Calculated properties

We ran GGA-PBEsol on the Cs-Cd-Pb compound Cs2CdPb (Cmcm) and found that its mean atomic volume is 45 A^3/atom.
We ran EAM (force field) on the Pt-Pd-Al compound Pt8PdAl2 (C2/m) and found that its mean atomic volume is 15 A^3/atom.
When Cu2HfAs2 (P-3m1) is calculated with r²SCAN, the mean atomic volume is 17 A^3/atom.
When the Ti-Co compound Ti5Co (P6_3/mmc) is calculated with MEAM (force field) (remark: doubtful: it relaxed to a cell whose proportions differ from the given one's by over 8%), the mean atomic volume is 16 A^3/atom.
When AgBiF4 (P4/mmm) is calculated with r²SCAN, the mean atomic volume is 15 A^3/atom.
When lead hafnium zirconium oxide (Pb2HfZrO6) (R-3) is calculated with r²SCAN, the mean atomic volume is 14 A^3/atom.
When titanium palladium aluminum antimonide (Ti2Pd2AlSb) (I-42d) is calculated with GGA-PBEsol, the mean atomic volume is 18 A^3/atom.
When PbSbO2I (Cmcm) is calculated with r²SCAN, the mean atomic volume is 22 A^3/atom.
We ran PET-OMAD-S (machine-learned potential) on Pb2SSe2Sn (Imm2) and found that its mean atomic volume is 27 A^3/atom.
When strontium tin zinc antimonide (SrSnZnSb2) (Cmc2_1) is calculated with GGA-PBEsol (remark: doubtful: it relaxed to a cell whose proportions differ from the given one's by over 8%), the mean atomic volume is 28 A^3/atom.
We ran PET-OMat-S (machine-learned potential) on Cd2SSe3Te2Zn4 (Cm) and found that its mean atomic volume is 27 A^3/atom.
We ran r²SCAN on hafnium oxide (Hf2O) (P4_2/mnm) (remark: doubtful) and found that its mean atomic volume is 15 A^3/atom.
We ran GGA-PBEsol on the Cr-Fe compound Cr4Fe5 (I4/mmm) and found that its mean atomic volume is 11 A^3/atom.
When OSSe6Si4 (Cm) is calculated with rVV10, the mean atomic volume is 26 A^3/atom.
We ran r2SCAN+SOC on Cu4SnPb7 (P-43m) and found that its mean atomic volume is 25 A^3/atom.
We ran MACE-MPA-0 (machine-learned potential) on the Co-Pd-Ni compound Co2Pd2Ni3 (R3m) and found that its mean atomic volume is 12 A^3/atom.
When the Pd-Au-In compound Pd8AuIn2 (Immm) is calculated with r2SCAN+SOC, the mean atomic volume is 17 A^3/atom.
When Ga4SSe3Te2 (Cm) is calculated with HSE, the mean atomic volume is 29 A^3/atom.
When magnesium tin bromide (MgSnBr6) (R-3) is calculated with r²SCAN, the mean atomic volume is 29 A^3/atom.
When AsGa6In2P3Sb4 (Fmm2) is calculated with HSE, the mean atomic volume is 26 A^3/atom.
When cristobalite-type GeO2 (P4_12_12) is calculated with r²SCAN, the mean atomic volume is 15 A^3/atom. When GeO2 (P42/mnm) is measured, the volume is 9.20 Å³/atom (diffraction).
We ran GGA-PBEsol on Ca3Tl4Al2 (C2/m) and found that its mean atomic volume is 26 A^3/atom.
We ran r²SCAN on Cu3S5Sc3Se (P31m) and found that its mean atomic volume is 19 A^3/atom.
We ran PET-OMat-S (machine-learned potential) on calcium aluminum germanide (Ca3Al2Ge4) (C2/m) and found that its mean atomic volume is 23 A^3/atom.
We ran r²SCAN on ScPdCu2Ni2 (Imm2) and found that its mean atomic volume is 13 A^3/atom.
When the Li-Ba-Bi compound LiBaBi (P4/nmm) is calculated with SevenNet-0 (machine-learned potential), the mean atomic volume is 32 A^3/atom.
When the Sc-Zr-Zn compound ScZr2Zn3 (P4/mmm) is calculated with GGA-PBEsol, the mean atomic volume is 18 A^3/atom.
When copper gold telluride (CuAu2Te4) (C2/m) is calculated with AM05, the mean atomic volume is 24 A^3/atom.
We ran HSE on BaTl2Mo2O8 (R-3m) and found that its mean atomic volume is 19 A^3/atom.
When tantalum cobalt germanide (TaCoGe) (P-43m) is calculated with GGA-PBEsol, the mean atomic volume is 16 A^3/atom.
When Sb2Se2Te (Cm) is calculated with MACE-MPA-0+D3(BJ) (machine-learned potential), the mean atomic volume is 28 A^3/atom. As measured, Sb2Se2Te (R3m) has a volume of 28.79 Å³/atom (diffraction).
We ran PET-MAD-S 1.6 (machine-learned potential) on eta-AuSn4 (Ccce) and found that its mean atomic volume is 26 A^3/atom. Experiment gives AuSn4 (Aea2) a volume of 24.84 Å³/atom (diffraction).